Calculated properties

formula & symmetry & case & functional & remark & result & measured \\
\hline
monoclinic ordered Ta0.5Nb0.5VO5 & #6 & neutral O vacancy (site 8 of 8), 28-atom host supercell, chemical potentials taken from the elemental phases & GGA-PBE & - & ΔEf 2.27 eV & - \\
diamond cubic Si & #227 & - & HSE & - & calculated energy gap 1.24 eV & band gap = 1.1 eV (diamond cubic) \\
rhombohedral scandium indium aluminum oxide ScInAl2O6 & #146 & neutral In-on-Al antisite defect (site 1 of 2), 40-atom host supercell, chemical potentials taken from the elemental phases & rev-vdW-DF2 & doubtful: it includes the strain energy of another functional's geometry & ΔEf 4.89 eV & - \\
AuCu3-type LaSn3 & - & (111) slab, 13.7-Å-thick slab & SevenNet-l3i5 (machine-learned potential) & - & specific surface energy 0.33 J/m² & - \\
rhombohedral Pb4CdSTe4 & #160 & (11-20) slab, 6.6-Å-thick slab & r²SCAN & - & ionization potential (IP) 4.67 eV & - \\
Al3BN4 & - & nanosheet & PET-OMat-S (machine-learned potential) & - & mean in-plane stiffness (2D Young's modulus) 130.8 N/m & - \\
CdZnSeTe & P3m1 & (11-20) surface, 6.4 Å film & GGA-PBEsol & - & ionization potential (IP) 5.58 eV & - \\
trigonal ZrNbS3Te & #156 & Sc incorporated on the Zr sublattice, substitution level 1/4 & PBE+D3(BJ) & - & mean density of states in a window of roughly ±0.4 eV centred on EF 0.653 states/eV per atom & - \\
MgHgS2 & R3m & (11-20) surface, 8.1 Å film & HSE06@PBE & - & electron affinity (EA) 3.98 eV & - \\
ferroelectric LiTaO3 & #161 & Ru incorporated on the Ta sublattice, substitution level 1/8 & HSE06+D3(BJ) & - & calculated energy gap between occupied and unoccupied states 2.634 eV; total spin magnetic moment of the cell 3 Bohr magnetons; maximum site-projected spin moment 1.579 Bohr magnetons & - \\
delta-WN & - & - & WC & - & mean density of states in a window of roughly ±0.4 eV centred on EF 0.523 states/eV per atom & - \\
tetragonal ordered CsIn0.5Al0.5BrCl2 & #139 & - & GGA-PBEsol & - & hole effective mass (harmonic mean over directions) 0.798 m_0; highest Γ-point phonon frequency of the simulation cell 331.1 cm-1 & - \\
orthorhombic NaScSe2O6 & #62 & Hf incorporated on the Sc sublattice, substitution level 1/4 & LAK & - & calculated largest Eg near the Fermi energy 3.062 eV; calculated energy gap between occupied and unoccupied states 0.755 eV & undoped NaScSe2O6 (Pnma): optical gap = 5.5 eV (298 K, UV-vis diffuse reflectance) \\
rhombohedral BiSbTe3 & #160 & nanosheet, N = 2 layers & r2SCAN+rVV10 & doubtful & electron affinity (EA) 4.40 eV & - \\
rhombohedral Sc2CSe & #166 & (11-20) slab, 5.3-Å-thick slab & GGA-PBEsol & - & electron work function 3.67 eV & - \\
hexagonal niobium rhenium silicide NbReSi & #189 & (10-10) slab, 11.9-Å-thick slab & RPBE & - & mean density of states in a window of roughly ±0.2 eV centred on EF 0.519 states/eV per atom & - \\
ordered Mo0.75W0.25Se2 & - & nanosheet & GGA-PBEsol & - & electron affinity (EA) 3.76 eV & - \\
In3Al3P3Sb2As & P31m & (10-10) surface, 18.9 Å film & GGA-PBE & - & mean distance to the closest neighbouring atom 2.519 Å; extent of the slab's atomic coordinates along the surface normal 18.14 Å; min. internuclear distance 2.350 Å & - \\
tetragonal potassium niobium oxide K3NbO8 & #121 & - & HSE06@PBE & - & calculated largest Eg near the Fermi energy 5.158 eV; calculated energy gap between occupied and unoccupied states 5.158 eV & - \\
GaAlNAs & P3m1 & (11-20) surface, 7.2 Å film & GGA-PBE & - & calculated energy gap 0.49 eV & - \\
PtPd3Ni2Si3 & Amm2 & (010) surface, 21.1 Å film & SevenNet-l3i5 (machine-learned potential) & - & specific surface energy 1.55 J/m² & - \\
trigonal titanium tin selenide TiSnSe4 & #164 & neutral Ti interstitial, 24-site supercell & LDA & - & mean density of states in a window of roughly ±0.4 eV centred on EF 0.437 states/eV per atom & - \\
η-TiNi3 & P63/mmc & (0001) surface, 14.4 Å film & PET-OMat-S (machine-learned potential) & - & specific surface energy 2.07 J/m² & - \\
hexagonal YNiAl intermetallic & #189 & (10-10) slab, 12.1-Å-thick slab & GGA-PBE & - & specific surface energy 1.47 J/m² & - \\